Ca3Ti2O7 [Cmc21] by HSE06 -> theoretical smallest direct gap 4.13 eV [observed: band gap = 3.94 eV (single crystal, 300 K, optical absorption)]
monoclinic CsSbSe<sub>2</sub> [#14] by r2SCAN+rVV10 -> B<sub>0</sub> 19 GPa
chalcopyrite AgInS2 [I-42d], (101) surface, against: CdS by band alignment (HSE06, as a correction to r2SCAN+rVV10) -> HSE06 conduction band offset relative to CdS -0.25 eV, HSE06 VBO for holes coming from CdS -0.43 eV, lower of the HSE06 electron and hole injection barriers from CdS -0.43 eV
alpha-NbO<sub>2</sub> [#88] by derived from HSE06, and from the study of self-trapping (r2SCAN, with the carrier's self-interaction removed), with any spin-orbit correction -> theoretical electron polaron level relative to the valence band maximum, with any spin-orbit correction to E<sub>g</sub> 1.07 eV
triclinic Sr<sub>8</sub>Y<sub>3</sub>Cu<sub>8</sub>RhNb<sub>4</sub>O<sub>32</sub> [#1] by r2SCAN+U -> formation energy from the elements -2.53 eV/atom
orthorhombic Sc<sub>5</sub>Sn<sub>2</sub>Bi<sub>2</sub> [#64] by r2SCAN+rVV10 -> formation energy from the elements -0.82 eV/atom
triclinic Ca<sub>32</sub>Ti<sub>7</sub>SnN<sub>32</sub> [#1] by r2SCANh -> density 3.20 g/cm³, E<sub>compound</sub> − E<sub>competing</sub> phases 1 meV per atom
orthorhombic La<sub>2</sub>Au<sub>3</sub>Sb [#25] by r2SCAN+rVV10 -> net magnetization 0.00 μB/atom
rhombohedral Sc<sub>5</sub>C (10-17) [#166] by r2SCAN -> workfunction 3.11 eV
triclinic Ca<sub>16</sub>Zr<sub>15</sub>MoO<sub>48</sub> [#2] by r2SCAN0 -> density 4.71 g/cm³, E<sub>compound</sub> − E<sub>competing</sub> phases 1 meV per atom
trigonal Mg<sub>2</sub>ZnO<sub>3</sub> [#164], ion: Mn2+, site: Mg by r2SCAN+U, scaled to measurement -> r2SCAN+U-derived photon energy of Mn(II) emission 1.71 eV
orthorhombic ScMnSi [#62] by r2SCAN -> lowest antisite pair formation energy 1.87 eV
trigonal CaMg<sub>2</sub>Bi<sub>2</sub> [#164] by r2SCAN -> formation energy from the elements -0.71 eV/atom
B2 TiCo [#221] by r2SCAN -> density 6.65 g/cm³, E<sub>compound</sub> − E<sub>competing</sub> phases -82 meV per atom, E<sub>coh</sub> 5.10 eV/atom, DOS at the Fermi level 0.57 per eV per atom
tetragonal CoPt<sub>2</sub> [#141] by r2SCAN -> magnetic polarization J 0.77 T, Fermi-level spin polarization magnitude 40 %, ferromagnetic stabilization energy relative to the lowest competing magnetic order 22 meV per magnetic atom
pyrochlore Pb<sub>2</sub>Ta<sub>2</sub>O<sub>7</sub> [#227] by r2SCAN -> net magnetization 0.00 μB/atom